First-principles data

| formula | space group | case | theory | remark | result | lab value |
|---|---|---|---|---|---|---|
| tetragonal Ni5PdCu2 intermetallic | I4/mmm, tetragonal | - | HSE06 | - | density of states within about 0.2 eV of the Fermi level 0.401 states/eV per atom; spin polarisation near the Fermi level -42.22 %; largest spin moment on one atom 1.111 μB | - |
| tetragonal Na2CdCl2Br2 | I4/mmm, tetragonal | - | WC | - | formation energy -1.40 eV per atom | - |
| hexagonal strontium rhodium phosphide SrRhP | P63/mmc, hexagonal | - | r2SCAN | - | formation energy -1.04 eV per atom | - |
| Mg2BeHgZn2Te3S3 | P1 | - | r2SCAN | - | volume 24.9 Å³ per atom | - |
| chalcopyrite silver aluminium selenide | I-42d, tetragonal | - | r2SCAN | - | lattice constant a 6.003 Å; lattice constant c 10.93 Å; density 4.938 g/cm³; mean distance to the nearest neighbour 2.464 Å; shortest distance from Ag to its first shell of neighbours 2.664 Å; longest distance from Ag to its first shell of neighbours 2.664 Å | a = 5.968, c = 10.77 Å (chalcopyrite, 298 K), density 5.07 g/cm³ (chalcopyrite, X-ray) |
| tetragonal BeAgAuGeS4 | I-4, tetragonal | - | PBEsol | doubtful: the gap is so narrow that the bands may be inverted | mean electron effective mass 0.10 electron masses | - |
| rhombohedral CoNi2Al intermetallic | R-3m, rhombohedral | - | PBEsol | - | formation energy -0.11 eV per atom | - |
| cubic boron monosulfide (BS) | Fm-3m, cubic | - | RPA@r2SCAN | - | energy relative to the R3m structure 1317 meV/atom | - |
| hexagonal strontium nitride chloride (Sr2NCl) | P63/mmc, hexagonal | on the lattice of Ca2NCl | DD-RSH-CAM | - | computed smallest direct gap 3.244 eV | - |
| cubic RuCuTi2 intermetallic | Fm-3m, cubic | - | optB88-vdW | - | volume 14.6 Å³ per atom | - |
| tetragonal Ni3Pd intermetallic | I4/mmm, tetragonal | - | HSE06 | - | net magnetic moment 0.78 μB per atom | Ni0.75Pd0.25 (alloy, Fm-3m): saturation moment per atom 0.59 μB |
| tetragonal copper gallium tin telluride CuGaSnTe4 | I-4, tetragonal | on the lattice of CuAlSnTe4 | LDA | - | computed band gap 0.00 eV | - |
| rhombohedral scandium gallium fluoride ScGaF6 | R-3, rhombohedral | - | r2SCAN | - | mean electron effective mass 2.10 electron masses | - |
| Al3P2As | I-4m2 | - | SCAN | - | formation energy -0.71 eV per atom | - |
| rhombohedral Si2Br | R-3m, rhombohedral | - | HSE06 | - | computed band gap 1.69 eV | - |
| orthorhombic CaB2Se4 | Cccm, orthorhombic | - | N12 | - | volume 20.5 Å³ per atom | - |
| tetragonal BaMgCu intermetallic | P4/nmm, tetragonal | on the lattice of BaMgAu | HSE06 | - | computed band gap 0.00 eV | - |
| rhombohedral cadmium mercury zinc sulfide CdHgZn2S4 | R3m, rhombohedral | - | HSE06 | - | formation energy -0.71 eV per atom | - |
| rhombohedral Y6SbO12 | R-3, rhombohedral | - | PBEsol | - | formation energy -3.19 eV per atom | - |
| 3R-molybdenum ditelluride | - | at 1.5 GPa | rev-vdW-DF2 | - | computed smallest direct gap 1.121 eV | MoTe2 (P63/mmc) at ambient pressure: smallest direct gap 1.06 eV (spectroscopic ellipsometry) |
| tetragonal MgAgCu2 intermetallic | I4/mmm, tetragonal | - | EAM (force field) | - | lowest optical phonon at the zone centre (negative if imaginary) 122.2 cm⁻¹ | - |
| cubic VIr intermetallic | Pm-3m, cubic | - | r2SCAN | - | density 14.33 g/cm³; mean distance to the nearest neighbour 2.635 Å; lattice constant a 3.043 Å; mean distance from the Ir site to its 8 nearest neighbours 2.635 Å | - |
| tetragonal Ba5Bi2OS | P4/mmm, tetragonal | - | HSE06 | - | volume 37.3 Å³ per atom | - |
| trigonal lanthanum lutetium sulfide La3LuS6 | P3m1, trigonal | - | r2SCAN | - | static dielectric constant 19.8 | - |